DFT results

hybrid DFT (HSE06) gives scandium niobate (ScNbO4) in I-4m2 a computed bandgap of 3.56 eV. Experimentally, ScNbO4 (monoclinic wolframite-type, P2/c) has a band gap of 4.8 eV (powder, UV-vis diffuse reflectance). r²SCAN+U gives Tl4Cr8O25 in P1 a computed bandgap of 1.04 eV. r²SCAN+rVV10 predicts that Sb4As2Te3 in P-3m1 has a ρ_calc of 6.41 g cm⁻³, an energy relative to competing phases of 29 meV atom⁻¹ and an electronic density of states at the Fermi level N(E_F) of 0.05 per eV per atom. r²SCAN+rVV10 gives Cu3Zn(OH)6Cl2 in P-3m1 (remark: the magnetic order is undecided) a total magnetic moment per atom of 0.17 Bohr magnetons per atom.